Benchmark for elpasolite-type Rb2NaAlF6

Lattice constant a. In the lab it is 8.309 Å (single crystal, single-crystal X-ray diffraction) and 8.291 Å (single crystal, 293 K, single-crystal X-ray diffraction). Calculations give 8.318 Å with GGA-PBEsol and 8.26 Å with r²SCAN.